Benchmark for MgLaGa (P-62m)

Lattice constant a. Calculations give 7.481 Å with PBEsol and 7.595 Å with PBE. Measurements give 7.602 Å.

Volume. Calculations give 25.56 Å³/atom with SevenNet-0 (machine-learned potential), 25.73 Å³/atom with PBE, 25.32 Å³/atom with r2SCAN+rVV10, 25.61 Å³/atom with r2SCAN, 25.01 Å³/atom with HSEsol, 25.67 Å³/atom with PET-OMat-S (machine-learned potential) and 24.67 Å³/atom with PBEsol. Experiment gives 25.56 Å³/atom (diffraction).

Lattice constant c. Calculations give 4.636 Å with PBE and 4.581 Å with PBEsol. Measurements give 4.596 Å.